- Nb2AsP in Imm2: DFT (PBEsol) Poisson's ratio from the Hill-averaged bulk and shear moduli 0.261, aggregate compressional wave velocity V$_P$ 6.702 km s⁻¹, transverse elastic wave velocity in the polycrystal 3.810 km s⁻¹, Debye temperature derived from elastic moduli 496.9 K
- CsLiSO4 in F-43m: DFT (PBEsol) Poisson's ratio from the Hill-averaged bulk and shear moduli 0.296, aggregate compressional wave velocity V$_P$ 4.489 km s⁻¹, transverse elastic wave velocity in the polycrystal 2.416 km s⁻¹, Debye temperature derived from elastic moduli 312.8 K
- HfTiSi in Ima2, No. 46: DFT (PBEsol) Poisson's ratio from the Hill-averaged bulk and shear moduli 0.218, aggregate compressional wave velocity V$_P$ 5.797 km s⁻¹, transverse elastic wave velocity in the polycrystal 3.481 km s⁻¹, Debye temperature derived from elastic moduli 448.4 K
- TiAg$_2$ in Cmmm, No. 65: DFT (PBEsol) Poisson's ratio from the Hill-averaged bulk and shear moduli 0.358, aggregate compressional wave velocity V$_P$ 4.361 km s⁻¹, transverse elastic wave velocity in the polycrystal 2.053 km s⁻¹, Debye temperature derived from elastic moduli 268.7 K
- NbPtGa in F-43m, No. 216: DFT (PBEsol) Poisson's ratio from the Hill-averaged bulk and shear moduli 0.327, aggregate compressional wave velocity V$_P$ 5.028 km s⁻¹, transverse elastic wave velocity in the polycrystal 2.552 km s⁻¹, Debye temperature derived from elastic moduli 325.1 K
- Rb$_4$Ta$_3$NbO$_{12}$ in Im-3m, No. 229: DFT (PBEsol) Poisson's ratio from the Hill-averaged bulk and shear moduli 0.230, aggregate compressional wave velocity V$_P$ 7.046 km s⁻¹, transverse elastic wave velocity in the polycrystal 4.172 km s⁻¹, Debye temperature derived from elastic moduli 584.6 K
- zinc blende beryllium selenide in F-43m, No. 216: DFT (PBEsol) Poisson's ratio from the Hill-averaged bulk and shear moduli 0.226, aggregate compressional wave velocity V$_P$ 5.921 km s⁻¹, transverse elastic wave velocity in the polycrystal 3.525 km s⁻¹, Debye temperature derived from elastic moduli 453.0 K
- Y$_2$PdSn in Amm2, No. 38: DFT (PBEsol) Poisson's ratio from the Hill-averaged bulk and shear moduli 0.328, aggregate compressional wave velocity V$_P$ 4.178 km s⁻¹, transverse elastic wave velocity in the polycrystal 2.113 km s⁻¹, Debye temperature derived from elastic moduli 243.7 K
- SrPdF$_6$ in Fm-3m, No. 225: DFT (PBEsol) Poisson's ratio from the Hill-averaged bulk and shear moduli 0.340
- Ba$_2$ScAsS$_6$ in Fm-3m, No. 225: SevenNet-0 (machine-learned potential) Poisson's ratio from the Hill-averaged bulk and shear moduli 0.334, aggregate compressional wave velocity V$_P$ 4.710 km s⁻¹, transverse elastic wave velocity in the polycrystal 2.351 km s⁻¹, Debye temperature derived from elastic moduli 271.5 K
- CaLaPdAu in Amm2: DFT (PBEsol) Poisson's ratio from the Hill-averaged bulk and shear moduli 0.344, aggregate compressional wave velocity V$_P$ 3.406 km s⁻¹, transverse elastic wave velocity in the polycrystal 1.661 km s⁻¹, Debye temperature derived from elastic moduli 191.3 K
- SnHg$_3$S$_4$ in P-43m, No. 215: DFT (PBEsol) Poisson's ratio from the Hill-averaged bulk and shear moduli 0.475
- KRbSe in F-43m, No. 216: DFT (PBEsol) Poisson's ratio from the Hill-averaged bulk and shear moduli 0.305, aggregate compressional wave velocity V$_P$ 3.040 km s⁻¹, transverse elastic wave velocity in the polycrystal 1.609 km s⁻¹, Debye temperature derived from elastic moduli 157.6 K
- Mo$_7$Ge in Pm-3, No. 200: DFT (PBEsol) Poisson's ratio from the Hill-averaged bulk and shear moduli 0.349, aggregate compressional wave velocity V$_P$ 6.092 km s⁻¹, transverse elastic wave velocity in the polycrystal 2.932 km s⁻¹, Debye temperature derived from elastic moduli 395.9 K
- B1 magnesium telluride: r2SCAN meta-GGA Poisson's ratio from the Hill-averaged bulk and shear moduli 0.224, aggregate compressional wave velocity V$_P$ 4.475 km s⁻¹, transverse elastic wave velocity in the polycrystal 2.669 km s⁻¹, Debye temperature derived from elastic moduli 295.9 K
- Ca$_8$N$_4$Se in F-43m, No. 216: DFT (PBEsol) Poisson's ratio from the Hill-averaged bulk and shear moduli 0.399
- FeSi (iron monosilicide) in Pm-3m, No. 221: DFT (PBEsol) Poisson's ratio from the Hill-averaged bulk and shear moduli 0.294, aggregate compressional wave velocity V$_P$ 7.896 km s⁻¹, transverse elastic wave velocity in the polycrystal 4.263 km s⁻¹, Debye temperature derived from elastic moduli 653.0 K; vs experimental value: FeSi (P213): Debye temperature = 690 K (from elastic constants, ultrasonic elastic constants)
- Cs$_2$SrCdBr$_6$ in Fm-3m, No. 225: DFT (PBEsol) Poisson's ratio from the Hill-averaged bulk and shear moduli 0.325, aggregate compressional wave velocity V$_P$ 2.908 km s⁻¹, transverse elastic wave velocity in the polycrystal 1.480 km s⁻¹, Debye temperature derived from elastic moduli 148.5 K
- rock salt strontium sulfide in Fm-3m, No. 225: DFT-LDA Poisson's ratio from the Hill-averaged bulk and shear moduli 0.239, aggregate compressional wave velocity V$_P$ 5.288 km s⁻¹, transverse elastic wave velocity in the polycrystal 3.097 km s⁻¹, Debye temperature derived from elastic moduli 346.4 K
- NbAgCu$_4$ in F-43m, No. 216: HSE06 hybrid DFT Poisson's ratio from the Hill-averaged bulk and shear moduli 0.301, aggregate compressional wave velocity V$_P$ 5.093 km s⁻¹, transverse elastic wave velocity in the polycrystal 2.718 km s⁻¹, Debye temperature derived from elastic moduli 379.0 K
- Au$_3$Ge in Pm-3m, No. 221: DFT-LDA Poisson's ratio from the Hill-averaged bulk and shear moduli 0.456, aggregate compressional wave velocity V$_P$ 3.279 km s⁻¹, transverse elastic wave velocity in the polycrystal 0.933 km s⁻¹, Debye temperature derived from elastic moduli 123.0 K
- Co$_5$AlIn$_2$ in I4/mmm, No. 139: DFT (PBEsol) Poisson's ratio from the Hill-averaged bulk and shear moduli 0.332, aggregate compressional wave velocity V$_P$ 5.348 km s⁻¹, transverse elastic wave velocity in the polycrystal 2.684 km s⁻¹, Debye temperature derived from elastic moduli 382.3 K
- Y$_3$InO in Pm-3m, No. 221: r2SCAN meta-GGA Poisson's ratio from the Hill-averaged bulk and shear moduli 0.257, aggregate compressional wave velocity V$_P$ 5.045 km s⁻¹, transverse elastic wave velocity in the polycrystal 2.887 km s⁻¹, Debye temperature derived from elastic moduli 342.2 K
- L12 titanium trialuminide in Pm-3m, No. 221: r2SCAN meta-GGA Poisson's ratio from the Hill-averaged bulk and shear moduli 0.221, aggregate compressional wave velocity V$_P$ 8.018 km s⁻¹, transverse elastic wave velocity in the polycrystal 4.797 km s⁻¹, Debye temperature derived from elastic moduli 634.4 K; vs experimental value: TiAl3 (I4/mmm): Poisson's ratio = 0.16 (single crystal), Debye temperature = 681 K (single crystal, 295 K, from elastic constants, ultrasonic velocities)
- LiCaCoH$_6$ in F-43m, No. 216: DFT-LDA Poisson's ratio from the Hill-averaged bulk and shear moduli 0.245, aggregate compressional wave velocity V$_P$ 6.215 km s⁻¹, transverse elastic wave velocity in the polycrystal 3.614 km s⁻¹, Debye temperature derived from elastic moduli 596.3 K
- Cs$_3$SeO$_4$F in P-43m, No. 215: DFT (PBEsol) Poisson's ratio from the Hill-averaged bulk and shear moduli 0.311, aggregate compressional wave velocity V$_P$ 3.048 km s⁻¹, transverse elastic wave velocity in the polycrystal 1.595 km s⁻¹, Debye temperature derived from elastic moduli 183.7 K
- Ta (tantalum) in Pm-3n, No. 223: DFT (PBEsol) Poisson's ratio from the Hill-averaged bulk and shear moduli 0.370, aggregate compressional wave velocity V$_P$ 4.149 km s⁻¹, transverse elastic wave velocity in the polycrystal 1.887 km s⁻¹, Debye temperature derived from elastic moduli 241.0 K; vs experimental value: Ta (Im-3m): longitudinal speed of sound = 4.15 km/s (ultrasonic), transverse speed of sound = 2040 m/s, or 2.04 km/s (polycrystal), Debye temperature = 250 K (calorimetric, low-temperature limit); Ta (bcc, Im-3m): Poisson's ratio = 0.342 (298 K)
- TaMoN$_2$ in Pmm2, No. 25: DFT (PBEsol) Poisson's ratio from the Hill-averaged bulk and shear moduli 0.265, aggregate compressional wave velocity V$_P$ 7.195 km s⁻¹, transverse elastic wave velocity in the polycrystal 4.067 km s⁻¹, Debye temperature derived from elastic moduli 619.5 K
- ZrNH in F-43m, No. 216: DFT (PBEsol) Poisson's ratio from the Hill-averaged bulk and shear moduli 0.283, aggregate compressional wave velocity V$_P$ 7.723 km s⁻¹, transverse elastic wave velocity in the polycrystal 4.250 km s⁻¹, Debye temperature derived from elastic moduli 648.8 K
- MgYAu$_4$ in F-43m, No. 216: BEEF-vdW Poisson's ratio from the Hill-averaged bulk and shear moduli 0.371, aggregate compressional wave velocity V$_P$ 3.274 km s⁻¹, transverse elastic wave velocity in the polycrystal 1.481 km s⁻¹, Debye temperature derived from elastic moduli 180.3 K
- VMoIrCu in Pmmm, No. 47: DFT (PBEsol) Poisson's ratio from the Hill-averaged bulk and shear moduli 0.313, aggregate compressional wave velocity V$_P$ 5.750 km s⁻¹, transverse elastic wave velocity in the polycrystal 2.998 km s⁻¹, Debye temperature derived from elastic moduli 421.2 K
- IrAl$_2$ in Immm, No. 71: DFT (PBEsol) Poisson's ratio from the Hill-averaged bulk and shear moduli 0.243, aggregate compressional wave velocity V$_P$ 6.013 km s⁻¹, transverse elastic wave velocity in the polycrystal 3.503 km s⁻¹, Debye temperature derived from elastic moduli 480.4 K